Computed values

crystal	symmetry	method	shear modulus [GPa]	Young's modulus [GPa]	lab value
SnBiSb2	R-3m	r²SCAN+rVV10	25	66	-
hexagonal CaMgSn3O8	P63mc, No. 186	r2SCAN meta-GGA	53	138	-
rhombohedral CrSi12As6	R-3, No. 148	r2SCAN meta-GGA	25	65	-
cubic Zr3N4	Fd-3m, No. 227	r2SCAN meta-GGA	91	239	Zr3N4 (Pnma): Young's modulus 171.5 GPa (film, mean of five paired hardness and modulus readings)
orthorhombic CaTaNbO4	Pma2, No. 28	r2SCAN meta-GGA	91	231	-
orthorhombic WTe2	Pnma, No. 62	r2SCAN meta-GGA	16	40	WTe2 (Pmn21): Young's modulus 149.1 GPa (monolayer)
rhombohedral ordered Cs0.5K0.5I	R-3m, No. 166	r²SCAN+rVV10	6	15	-
orthorhombic LuCrO3	Pnma, No. 62	r²SCAN+U	108	278	-
monoclinic LiSr2AgB2S6	P21/c, No. 14	r2SCAN meta-GGA	15	40	-
orthorhombic LaScO3	Imma, No. 74	r2SCAN meta-GGA	82	212	-
orthorhombic CoFe2Te3	Imm2, No. 44	r2SCAN meta-GGA	15	41	-
orthorhombic PtSnO4	Pmn21, No. 31	r2SCAN meta-GGA	99	258	-
Ti3Ru2OsP3	Amm2	r²SCAN+rVV10	114	297	-
Y3InBi4	Pm-3m	r2SCAN meta-GGA	25	65	-
monoclinic P2S3	P2/c, No. 13	r²SCAN+rVV10	11	27	-
Ta2MoO6	P42/mnm	r2SCAN meta-GGA	102	267	-